{"formula": "Bi2WO6", "sg": "C2/m, monoclinic", "xc": "HSE", "calculated energy band gap [eV]": 3.1}
{"formula": "Ca2Ti2SnO8", "sg": "C2/m, monoclinic", "case": "(110) face, thickness t = 15.8 Å", "xc": "GGA-PBEsol", "calculated energy band gap [eV]": 3.0}
{"formula": "ZrW2", "sg": "P63/mmc, hexagonal", "xc": "HSE", "calculated energy band gap [eV]": 0.0, "measured": "ZrW2 (Fd-3m): band gap = 0 eV (a metal, no gap)"}
{"formula": "ZnP2", "sg": "Pna21, orthorhombic", "case": "(100) face, thickness t = 4.6 Å", "xc": "HSE", "calculated energy band gap [eV]": 2.3, "measured": "bulk ZnP2 (P43212): band gap = 2.1 eV (single crystal, indirect gap)"}
{"formula": "Fe2Co3Ni3", "sg": "P-1, triclinic", "xc": "HISS", "calculated energy band gap [eV]": 0.0}
{"formula": "La3Zn2Al", "sg": "P4/mmm, tetragonal", "case": "(110) face, thickness t = 10.4 Å", "xc": "HISS+SOC", "calculated energy band gap [eV]": 0.0}
{"formula": "CsTl2NbTe4", "sg": "I-42m", "case": "(100) surface, 8.2 Å film", "xc": "HISS", "calculated energy band gap [eV]": 2.3}
{"formula": "SrPb2Te3", "sg": "P-3m1", "case": "(11-20) surface, 11.5 Å film", "xc": "GGA-PBEsol", "calculated energy band gap [eV]": 0.9}
{"formula": "ordered Cs0.5Rb0.5BrF6", "sg": "R-3m, rhombohedral", "xc": "vdW-DF", "calculated energy band gap [eV]": 4.1}
{"formula": "Ti6N5", "sg": "C2/m, monoclinic", "xc": "HSE", "calculated energy band gap [eV]": 0.0}
{"formula": "La4Pd2Sn5", "sg": "C2/m", "xc": "HSE", "calculated energy band gap [eV]": 0.0}
{"formula": "NaBa4Ta3O12", "sg": "Im-3m, cubic", "xc": "GGA-PBEsol", "calculated energy band gap [eV]": 3.0}
{"formula": "Cu2CdGeSeTe3", "sg": "Cm, monoclinic", "xc": "GGA-PBEsol", "calculated energy band gap [eV]": 0.0}
{"formula": "Ta2W2MoS10", "sg": "Cm", "xc": "r²SCAN+SOC", "calculated energy band gap [eV]": 0.0}
{"formula": "YAu3Ga2", "sg": "C2/m", "case": "(001) surface, 12.7 Å film", "xc": "HSE", "calculated energy band gap [eV]": 0.0}
{"formula": "ordered LaNiGe0.5Si0.5", "sg": "P-6m2, hexagonal", "case": "(11-20) face, thickness t = 8.1 Å", "xc": "HISS", "calculated energy band gap [eV]": 0.0}
{"formula": "ordered NaTa0.75Nb0.25Se1.5Te0.5", "sg": "Cm, monoclinic", "xc": "GGA-PBEsol", "calculated energy band gap [eV]": 0.4}
{"formula": "InNbO3", "sg": "R-3, rhombohedral", "xc": "HSE12", "calculated energy band gap [eV]": 1.3}
{"formula": "Mg3Se2S", "sg": "Pm, monoclinic", "xc": "HSE", "calculated energy band gap [eV]": 3.8}
{"formula": "MgCr5Se8", "sg": "F-43m", "xc": "r²SCAN", "calculated energy band gap [eV]": 0.0}
{"formula": "Sc3Ir2In3", "case": "(10-10) film, about 13 Å thick (on the ordered crystal's own axes)", "xc": "HSE", "calculated energy band gap [eV]": 0.0}
{"formula": "MgNi2In", "sg": "P63/mmc", "case": "(10-10) surface, 3.7 Å film", "xc": "HSE", "calculated energy band gap [eV]": 0.0}
{"formula": "Ba2MgBi2", "sg": "Ibam", "xc": "r²SCAN", "calculated energy band gap [eV]": 0.9}
{"formula": "TaGaOCl4", "sg": "C2, monoclinic", "case": "freestanding sheet, thickness of 3 layers", "xc": "r²SCAN", "calculated energy band gap [eV]": 2.0}
{"formula": "Cs2SiH6", "sg": "P-3m1, trigonal", "case": "(11-20) face, thickness t = 8.6 Å", "xc": "HISS+SOC", "calculated energy band gap [eV]": 3.0}
{"formula": "RbTlS", "sg": "C2/m, monoclinic", "xc": "GW (G0W0 from r²SCAN)", "calculated energy band gap [eV]": 2.4}
{"formula": "RhNi4", "sg": "I4/m, tetragonal", "case": "(110) face, thickness t = 11.9 Å", "xc": "r²SCAN", "calculated energy band gap [eV]": 0.0}
{"formula": "YAgSe2", "sg": "P-421m, tetragonal", "xc": "HSEsol", "calculated energy band gap [eV]": 1.8}
{"formula": "Zr8Bi", "sg": "I4/mmm, tetragonal", "xc": "GGA-PBEsol", "calculated energy band gap [eV]": 0.0}
{"formula": "BaAg2Bi2", "sg": "P4/nmm", "case": "(100) surface, 9.9 Å film", "xc": "optB88-vdW", "calculated energy band gap [eV]": 0.0}
{"formula": "FeCu8", "sg": "I4/mmm, tetragonal", "case": "(100) face, thickness t = 7.6 Å", "xc": "r²SCAN+rVV10", "remark": "not the ground state", "calculated energy band gap [eV]": 0.0}
{"formula": "Ru4NiSi5", "sg": "C2/m", "case": "(100) surface, 5.9 Å film", "xc": "HISS", "calculated energy band gap [eV]": 0.0}